Simulation summary

Task: estimate the DFT-PBEsol result for the (100) CoNiAl2 surface (P2_1, #4) (film thickness 13.7 Å).
Answer: work function 4.6 eV

Task: estimate the DFT-PBEsol result for the (110) TaReS2Te2 surface (Imm2, #44) (film thickness 10.2 Å).
Answer: mean distance to the nearest neighbour 2.470 Å, distance between the film's outermost nuclei 8.637 Å and shortest distance between two atoms 2.302 Å

Q: What does vdW-DF-cx give for the (11-20) surface of AlB2-type MgB2 (P6/mmm) (9.1 Å film)?
A: The work function is 4.3 eV.

Task: estimate the optB86b-vdW result for a sheet of C (R-3m) (2 layers).
Answer: lowest optical phonon at the zone centre (negative if imaginary) -35.66 cm⁻¹

Q: What does PBE+D3(BJ) give for a freestanding sheet of ordered WS1.5Se0.5 (Cm, #8) (thickness of 2 layers)?
A: The cleavage energy is 0.6 J/m2.

Task: estimate the PW91 result for a freestanding sheet of 3R-MoTe2 (thickness of 3 layers).
Answer: computed band gap 0.9 eV
Experiment gives MoTe2 (P63/mmc) an optical gap of 1.1 eV (nanostructure, 1 layer, absorption spectrum).

Task: estimate the DFT (LDA) result for MnNiAl2 (P4/mmm, #123).
Answer: density of states within about 0.2 eV of the Fermi level 0.490 states/eV per atom, mean Fermi velocity 4.037 10⁵ m/s, spin polarisation near the Fermi level -29.47 % and largest spin moment on one atom 2.063 μB

Q: What does HSE06@PBE give for the (010) surface of Ge5S2Te3 (Cm) (8.0 Å film)?
A: The electron affinity is 3.8 eV.

Task: estimate the DFT-PBEsol result for neutral antisite Al on the P sublattice (site 7 of 7) in GaAl6P7 (Cm, #8) (42-atom simulation cell, with respect to the elemental phases).
Answer: formation energy 4.3 eV

Task: estimate the DFT-r2SCAN result for TiAl3 (C2/m, #12).
Answer: density of states within about 0.4 eV of the Fermi level 0.325 states/eV per atom

Task: estimate the HSE06@PBE result for the (100) surface of LaBiOSe2 (P4/nmm) (8.2 Å film).
Answer: electron affinity 4.0 eV

Task: estimate the HSE06@PBE result for a freestanding sheet of ordered Cd0.5Mg0.25Zn0.25Cl2.
Answer: electron affinity 3.5 eV

Q: What does PET-OMat-S (machine-learned potential) give for ordered Si0.5Sn0.25Ge0.25 (P-4m2, #115)?
A: The elastic Debye temperature is 353.6 K.

Q: What does DFT-HSE06 give for α-TiCl3?
A: The largest spin moment on one atom is 0.913 μB.

Q: What does DFT-PBEsol give for the (110) RuNiAl2 surface (P4/mmm, #123) (film thickness 10.5 Å)?
A: The density of states within about 0.2 eV of the Fermi level is 0.566 states/eV per atom.

Task: estimate the DFT-PBE result for the neutral Ba vacancy in Ba2SnTiO6 (Fm-3m, #225) (30-site supercell).
Answer: mean outward shift of the defect site's first shell of neighbours 0.043 Å and largest shift of a host atom 0.121 Å

Task: estimate the LAK result for Pd substituting for Cr in MgCr2S4 (Fd-3m) (12.5% Pd).
Answer: net spin moment of the cell 19.98 μB and largest spin moment on one atom 3.057 μB

Task: estimate the rev-vdW-DF2 result for BaPd2P2 (Fmmm, #69).
Answer: density of states within about 0.4 eV of the Fermi level 0.389 states/eV per atom

Task: estimate the DFT-PBEsol result for In replacing Mg in MgScB4 (Pmmm, #47) (sublattice concentration 1/4).
Answer: lattice constant a 3.121 Å, lattice constant b 3.520 Å, lattice constant c 5.334 Å, mean distance from the doped site to its 12 nearest neighbours 2.550 Å and change in volume per atom 1.319 %

Task: estimate the DFT-PBEsol result for a slab model of the (0001) surface of NbSi2 (around 9 Å in thickness).
Answer: lattice constant a 4.769 Å, lattice constant b 8.259 Å, mean distance to the nearest neighbour 2.565 Å and height between the outermost atoms 6.608 Å

Q: What does PBE+D3 give for a sheet of InAlS3 (Cm) (2 layers) (remark: doubtful)?
A: The electron affinity is 5.3 eV.

Task: estimate the DFT-PBE result for the (010) NbPt2 surface (Immm, #71) (film thickness 6.0 Å).
Answer: work function 4.5 eV

Q: What does DFT (LDA) give for a freestanding sheet of InSe (R3m, #160) (thickness of 2 layers)?
A: The ionization potential is 5.9 eV.

Task: estimate the MACE-MPA-0 (machine-learned potential) result for a neutral Nb-on-Ta antisite in Li2TaNbO6 (R3) (40-atom cell, from the pure elements).
Answer: formation energy 1.1 eV

Q: What does DFT-PBEsol give for the (11-20) ordered In0.5Ga0.5P0.5As0.5 surface (R3m, #160) (film thickness 4.1 Å)?
A: The ionization potential is 5.3 eV.

Q: What does DFT-PBEsol give for a neutral Cl vacancy in K2O6BrCl (R3m) (70-atom cell)?
A: The net spin moment of the cell is 1 μB and the largest spin moment on one atom is 0.269 μB.

Task: estimate the PBE+D3(BJ) result for a slab model of the (11-20) surface of MgSnAs2 (slab thickness of about 9 Å, indexed in the ordered cell, As atoms nearest the surface replaced with Bi).
Answer: ionization potential 4.7 eV

Q: What does DFT-r2SCAN give for the neutral Si vacancy (site 3 of 6) in MoSi3C4 (Cm, #8) (32-site supercell)?
A: The density of states within about 0.4 eV of the Fermi level is 0.313 states/eV per atom.

Q: What does DFT-PBE give for SnGe2O6 (C2, #5)?
A: The density is 4.237 g/cm³, the mean distance to the nearest neighbour is 1.789 Å, the lattice constant a is 9.368 Å, the lattice constant b is 5.059 Å, the lattice constant c is 5.953 Å and the β of the conventional cell is 90.36 °.

Task: estimate the DFT-PBE result for the neutral Ge vacancy in ScAuGe (P6_3mc, #186) (36-atom simulation cell, with respect to the elemental phases).
Answer: formation energy 2.1 eV

Q: What does DFT-PBEsol give for Ag (Fm-3m)?
A: The volume is 17 Å³/atom.
Measurements on it find a volume of 17.06 Å³/atom (diffraction).

Q: What does PBE+D3(BJ) give for NaBiAsBr (R3m, #160)?
A: The volume is 28 Å³/atom.